Benchmark for Pb2V2O7 (P21/c)

Formation energy. In the lab it is -509.9 kcal/mol, or -2.01 eV/atom (formation enthalpy, powder, 298.15 K, from the elements, solution calorimetry). Calculations give -2.08 eV/atom with r2SCAN+U+rVV10, -2.102 eV/atom with r2SCAN+U, -2.224 eV/atom with r2SCAN+rVV10 and -2.195 eV/atom with r²SCAN.

Density. Measurements give 6.49 g/cm³ (chervetite), 6.38 g/cm³ (chervetite, calculated from X-ray cell) and 6.31 g/cm³ (chervetite, measured specific gravity). Calculations give 6.49 g/cm³ with r2SCAN+U+rVV10, 6.32 g/cm³ with r²SCAN, 6.5 g/cm³ with r2SCAN+rVV10 and 6.32 g/cm³ with r2SCAN+U.

Volume. Measurements give 14.86 Å³/atom (diffraction) and 14.87 Å³/atom (diffraction). Calculations give 14.61 Å³/atom with r2SCAN+U+rVV10, 15 Å³/atom with r²SCAN, 15.01 Å³/atom with r2SCAN+U and 14.59 Å³/atom with r2SCAN+rVV10.